DFT results

Calculations on Ba₃TeF₄ (P4/mmm) with r2SCANh yield a net spin moment of 0.00 μB per atom. Calculations on Zr2RuPd (Fm-3m) with GGA-PBE yield a volume per atom of 18.1 Å³/atom. Calculations on Li₄Ni₃FeO₈ (C2/m) with r²SCAN yield an enthalpy of formation of -1.62 eV/atom. Experiment gives Mn3WO6 (R-3) a volume of 11.96 Å³/atom (diffraction). Calculations on Mn₃WO₆ (R3) with r2SCAN+U yield a volume per atom of 11.5 Å³/atom. With r²SCAN, we obtain for La₂Ti₂Ge₂O₁₁ (C2/m) a crystal density of 5.85 g/cm^3 and a cohesion energy of 6.24 eV/atom. Calculations on Ag₆V₂F₉ (P1̄) with r2SCAN+U (remark: the magnetic order is undecided) yield a largest atomic magnetic moment of 1.51 Bohr magnetons, a volume magnetization μ_0M of 0.19 T, a Fermi-level spin polarization magnitude of 68 % and an energy by which FM order is favored over the best competing order of 7 meV per magnetic atom. Calculations on CoMnFeO₄ (Imma) with r2SCAN+U yield a crystal density of 5.22 g/cm^3 and an energy above the lowest-energy combination of other phases of 32 meV per atom. With HSE, we obtain for NaFeIr₂O₈ (P2/c) a net spin moment of 0.00 μB per atom. With r²SCAN, we obtain for NaCrH4 (C2/c) a crystal density of 2.28 g/cm^3 and a cohesion energy of 2.42 eV/atom. Calculations on LiGaSiO₄ (I4̄) with GGA-PBE yield a theoretical band-gap energy of 4.14 eV. Calculations on NaIr4CdGe4 (P4/mmm) with r²SCAN yield a crystal density of 11.31 g/cm^3, a cohesion energy of 4.89 eV/atom and a density of states at the Fermi energy of 0.37 per eV per atom. Calculations on DyPdGe₂ (Immm) with GGA-PBE yield a crystal density of 8.77 g/cm^3, an energy above the lowest-energy combination of other phases of -2 meV per atom and a density of states at the Fermi energy of 0.38 per eV per atom. With r2SCAN+D4, we obtain for ScTeBr (Pmmn) a volume per atom of 30.7 Å³/atom. With r2SCAN+rVV10, we obtain for Cs₂BiSbO₄ (C2) a theoretical band-gap energy of 2.60 eV. Calculations on YBiI6 (P312) with r2SCAN+D4 yield a crystal density of 5.01 g/cm^3 and an energy above the lowest-energy combination of other phases of 0 meV per atom. Calculations on RbNaRuO₃ (Cmcm) with r²SCAN yield an enthalpy of formation of -1.38 eV/atom. With r²SCAN, we obtain for GdIr₂Ge₂ (P4/nmm) an exothermicity of the N₂ uptake reaction of 1.59 eV per molecule and a N₂ uptake by weight in the first reaction step of 1.7 %. With PBE+U linear response, Monte Carlo, we obtain for KNiCrF₆ (F4̄3m) (transition: Curie) a Curie temperature from linear-response exchange parameters of 128 K. Calculations on Cu₂MoSe₄ (P4̄2m) with DD-r2SCANH with spin-orbit coupling yield a DD-r²SCANH direct–fundamental gap difference E_g,dir − E_g of 0.47 eV. Calculations on Na₂UF₆ (P2₁/c) with r2SCAN+U (remark: the magnetic order is undecided) yield a net spin moment of 0.22 μB per atom. With r²SCAN, we obtain for Y₃Cu₂Zn₂P₅ (R3̄m) a net spin moment of 0.00 μB per atom. Calculations on V₂RhIr (Pmmm) with r²SCAN yield a net spin moment of 0.00 μB per atom. In the lab, IrSbTe (P213) shows a density of 11.2 g/cm³ (pyrite type, 298 K, ordered, X-ray density). With r2SCAN+rVV10, we obtain for IrSbTe (P2₁3) a crystal density of 11.06 g/cm^3, an energy above the lowest-energy combination of other phases of -100 meV per atom and a cohesion energy of 4.78 eV/atom. With r2SCAN+U, we obtain for AlMo(BO₃)₂ (R3̄) a K_0 of 210 GPa.